Simulation summary

BiSnTe [P4/nmm] was studied in r²SCAN+rVV10, for the best-conducting or the mean polarisation, where its lowest plasmon resonance energy (max-conductivity or avg. polarization) equals 5.43 eV.
Tl2La2SnTe5 [Cm, no. 8] was studied in r²SCAN+rVV10, where its magnetic moment equals 0.00 Bohr magnetons per atom.
HfHgBi [P4/nmm, no. 129] was studied in DFT (r2SCAN), where its E_f equals -0.13 eV/atom.
Within an independent-particle absorption spectrum (r²SCAN, shifted to G0W0's gap), Ba3SnH2 [Cmcm, no. 63] (gap: G0W0, wavelength: 1064, thickness: 500) is found to have a theoretical absorption onset offset E_onset − Eg of 0.01 eV, a polarization anisotropy of the absorption onset of 0.69 eV, an abs. coeff. (1064 nm) of 2.12 per μm, a theoretical maximum solar cell efficiency for a film 500 nm thick of 16.2 %, a 1064 nm refractive index of 3.89 and a Δn at 1064 nm of 1.034.
Within r²SCAN+rVV10, Rb2GeOS2 [C2/m] is found to have an E_f of -1.41 eV/atom.
In experiments on ZnSb2O6 (P42/mnm), the density is 6.75 g/cm³ (tetragonal, C4 type). Within r²SCAN+rVV10, zinc antimonate [P42/mnm, no. 136] is found to have a density of 6.65 g/cm3, an energy relative to competing phases of -118 meV per atom and a cohesive energy of 4.38 eV/atom.
SrBiS2Br [Pnma, no. 62] was studied in r²SCAN+rVV10, where its E_f equals -1.44 eV/atom.
Within DFT (r2SCAN), Sr7Ge2Te2S7 [Pmn21, no. 31] is found to have an E_f of -1.91 eV/atom.
La3Ge2Br2Cl [C2/m, no. 12] (spin polarization neglected) was studied in r²SCAN+rVV10, where its density equals 5.80 g/cm3, its cohesive energy equals 4.86 eV/atom and its D(EF) equals 0.281 per eV per atom.
YCI [C2/m] was studied in r²SCAN with spin-orbit coupling, where its r2SCAN+SOC band gap equals 0.00 eV and its non-trivial energy gap calculated with r2SCAN equals 0.00 eV.
Ra10V6O25 [P-6, no. 174] was studied in PBE0, where its PBE0 band gap equals 4.00 eV.
Within hybrid DFT (HSE06), antimony telluroiodide [C2/m, no. 12] is found to have a theoretical direct band gap of 1.70 eV.
Ac4Pd11Au [I4/mmm] was studied in DFT (r2SCAN), where its magnetic moment equals 0.00 Bohr magnetons per atom.
Within DFT (r2SCAN), CdSnI4 [Pmma, no. 51] is found to have an electron DOS mass of 0.64 m_0, a lightest principal electron mass of 0.10 m_0, a heaviest principal electron mass of 2.15 m_0, an energy of the next band above the CBM at the same k-point, relative to the CBM of 0.37 eV, a hole DOS mass of 0.77 m_0 and a hole effective mass in the lightest direction of 0.23 m_0.
LiHgGaF6 [P-31c] was studied in DFT (r2SCAN), where its mean atomic volume equals 12.3 A^3/atom.
alpha-TiNBr [Pmmn] was studied in r²SCAN+D4, where its theoretical Kane energy EP of the lowest direct interband transition equals 1.42 eV.
Within DFT (r2SCAN), LiSr2SbO [P4/mmm, no. 123] is found to have an electron DOS mass of 0.20 m_0, a lightest principal electron mass of 0.10 m_0, a heaviest principal electron mass of 0.32 m_0, an energy of the next band above the CBM at the same k-point, relative to the CBM of 1.48 eV, a hole DOS mass of 0.28 m_0 and a hole effective mass in the lightest direction of 0.07 m_0.
Within DFT (r2SCAN), silver antimony sulfide [C2/c, no. 15] is found to have a maximum eigenvalue of the hole effective-mass tensor of 0.75 m_0, a hole DOS mass of 0.37 m_0, an energy separation to the next band at the valence band maximum of 0.40 eV, a minimum splitting between the top two valence bands near the VBM of 0.32 eV and a maximum electron or hole effective mass over all directions of 1.46 m_0.
NbSBr2 [C2, no. 5] was studied in r²SCAN+D4, averaged at 300 K, where its average hole effective mass equals 28.23 m_0.
KIn2Sn2 [I4/mmm] was studied in DFT (r2SCAN), where its incompressibility equals 34 GPa.
Within DFT (r2SCAN), SrMg2As2 [P-3m1, no. 164] is found to have an electron DOS mass of 1.41 m_0, a lightest principal electron mass of 0.28 m_0, a heaviest principal electron mass of 1.88 m_0, an energy of the next band above the CBM at the same k-point, relative to the CBM of 2.21 eV, a hole DOS mass of 1.55 m_0 and a hole effective mass in the lightest direction of 0.62 m_0.
Ni5Be3Si4 [R-3m, no. 166] was studied in DFT (r2SCAN), where its density equals 5.57 g/cm3, its energy relative to competing phases equals 10 meV per atom, its cohesive energy equals 4.90 eV/atom and its D(EF) equals 0.28 per eV per atom.
Within r²SCAN, of the electrons alone, FeAsS [P21/c] is found to have an optical index n of 4.590 and a refractive index anisotropy (Δn) of 0.136.
Within PBEsol, from the optical spectrum, TcRuAl2 [Fm-3m] (wavelength: 633, thickness: 10) is found to have a plasma frequency ωp of the free electrons of 8.00 eV.
In experiments on LiCoO2 (R-3m), the volume is 8.04 Å³/atom (298 K, diffraction). LCO [Fd-3m, no. 227] was studied in r²SCAN+U, where its mean atomic volume equals 7.9 A^3/atom.
Within DFT (r2SCAN), Sr(HF)2(HF2)F [Cmce, no. 64] is found to have a magnetic moment of 0.00 Bohr magnetons per atom.
Within DFT (r2SCAN), PdBe3 [Pm-3n, no. 223] is found to have a magnetic moment of 0.00 Bohr magnetons per atom.
Within DFT-PBEsol, YCdPb [I4/mmm, no. 139] is found to have a density of 8.89 g/cm3 and a D(EF) of 0.32 per eV per atom.
Within r²SCAN+rVV10, BiOAt [P4/nmm, no. 129] is found to have an E_f of -0.99 eV/atom.
Within DFT (r2SCAN), SrTi(PO4)2 [C2/c, no. 15] is found to have a theoretical Kane energy EP of the lowest direct interband transition of 0.00 eV.
Within DFT (r2SCAN), Ba2CaNb3O9 [P-3m1, no. 164] is found to have a magnetic moment of 0.00 Bohr magnetons per atom.
barium iron niobate [P4/mmm, no. 123] was studied in hybrid DFT (HSE06), where its theoretical E_gap equals 1.55 eV.